DFT results

When rhombohedral ordered Hf0.2Zr0.8N (R-3m, #166) (under biaxial strain of +1% in the (0001) plane) is calculated with DFT-LDA, the density of states within about 0.2 eV of the Fermi energy is 0.342 states/eV per atom.
When WZ indium phosphide is calculated with GFN1-xTB (tight binding), the average volume per atom is 26.7 Å^3/atom. As measured, InP (F-43m) has a volume of 25.27 Å³/atom (diffraction).
We ran r2SCAN+rVV10 on rhombohedral Bi2GeSTe3 (R3m, #160) (remark: doubtful: it includes the strain energy of another functional's geometry) and found that its ΔE_f is -0.22 eV/atom.
When Sn2PbSi (P3m1) (on the lattice of Sn2GeSi) is calculated with DFT-LDA, the density of states within about 0.2 eV of the Fermi energy is 0.170 states/eV per atom.
When monoclinic Cl8HfV (P2, #3) is calculated with PET-OMat-S+D3(BJ) (machine-learned potential), the ΔE_f is -1.76 eV/atom.
We ran DFT-LDA on monoclinic AlCu4In3O8 (P2/m, #10) (remark: doubtful) and found that its harmonic average of the effective mass of holes over crystal directions is 1.453 mₑ.
We ran DFT (PBEsol) on tetragonal FH2In (P4/mmm, #123) and found that its crystal density is 3.728 g/cm^3, its average nearest-neighbor distance is 1.945 Å, its a-axis length is 3.756 Å, its c-axis lattice parameter is 4.288 Å and its mean In-site bond distance (CN = 6) is 1.967 Å.
When hexagonal HIMn (P63/mmc, #194) is calculated with BLYP (remark: doubtful), the density of states within about 0.2 eV of the Fermi energy is 0.447 states/eV per atom and the electron spin polarization in an energy window around E_F is -45.92 %.
When Sn4GeSeTe4 (R3m) (on the lattice of Pb4GeSeTe4) is calculated with DFT (PBEsol), the average nearest-neighbor distance is 3.002 Å and the mean Sn-site bond distance (CN = 6) is 3.178 Å.
We ran r2SCAN meta-GGA on tetragonal NbO6Pb2Zr (P4mm, #99) (under biaxial strain of -1.2% in the (001) plane) and found that its density of states within about 0.2 eV of the Fermi energy is 0.259 states/eV per atom, its strain energy is 2.844 meV/atom and its mean in-plane stress σ_∥ (positive = tensile) is -2.495 GPa.
When an isolated sheet of ordered Hg0.5Zn0.5I2 is calculated with DFT (PBE) (remark: doubtful: it relaxed to a cell whose proportions differ from the given one's by over 8%), the electron affinity (EA) is 4.24 eV.
We ran GFN1-xTB (tight binding) on hexagonal Ru (ruthenium) (P63/mmc, #194) and found that its average volume per atom is 14.1 Å^3/atom.
We ran DFT (PBE) on Mg2SnSiN4 (I-4) (-1.6% uniaxial strain along [001]) (remark: without LO-TO splitting) and found that its ω_max(Γ) is 752 1/cm.
When tetragonal CSi3 (P-4m2, #115) (P = 3 GPa) is calculated with PET-OMAD-S (machine-learned potential), the average volume per atom is 14.3 Å^3/atom.
We ran DFT (PBEsol) on antiperovskite Fe3NNi (uniaxial strain ε = +0.75% along [110]) (remark: doubtful) and found that its Fermi-level density of states is 1.057 states/eV per atom.
When tetragonal AlLa2O6Sc (P4/mmm, #123) is calculated with PW91, the average volume per atom is 12.2 Å^3/atom.
When an isolated sheet of Br8CoZn3 is calculated with r2SCAN meta-GGA, the valence band maximum below the vacuum level is 6.97 eV.
When monoclinic LiNbO3 (lithium niobate) (P21/c, #14) (uniaxial strain ε = +1% along [010]) is calculated with DFT (PBEsol) (remark: doubtful), the harmonic average of the effective mass of holes over crystal directions is 2.901 mₑ.
When AlBN2 (Pmc21) (+1% uniaxial strain along [100]) is calculated with r2SCAN meta-GGA, the average volume per atom is 8.1 Å^3/atom.
When L10 FeNi (+5.4% [110]/[001] shear strain) is calculated with WC, the magnetic moment per atom is 1.57 Bohr magnetons per atom. When unstrained FeNi (alloy, Fm-3m) is measured, the saturation moment per atom is 1.64 μB (magnetic induction).
When monoclinic Cs2HgCl4 (cesium tetrachloromercurate) (P21, #4) is calculated with DFT-LDA, the computed smallest direct gap is 2.835 eV.
When tetragonal Al2O6SrZr (P4/mmm, #123) is calculated with DFT (PBEsol), the crystal density is 5.465 g/cm^3, the average nearest-neighbor distance is 1.979 Å, the a-axis length is 3.679 Å, the c-axis lattice parameter is 7.380 Å and the mean Zr-site bond distance (CN = 12) is 2.497 Å.
We ran r2SCAN meta-GGA on orthorhombic ordered Hf0.75Zr0.25O2 (Amm2, #38) (under biaxial strain of +1.6% in the (100) plane) and found that its a-axis length is 3.529 Å, its b-axis lattice constant is 7.253 Å, its c-axis lattice parameter is 10.54 Å, its crystal density is 9.291 g/cm^3, its average nearest-neighbor distance is 2.049 Å and its minimum distance from Hf to its nearest neighbors is 2.035 Å.
When trigonal ordered Ga0.5Al0.5Sb (P3m1, #156) (P = 20 GPa) is calculated with DFT-LDA, the computed smallest direct gap is 0.890 eV.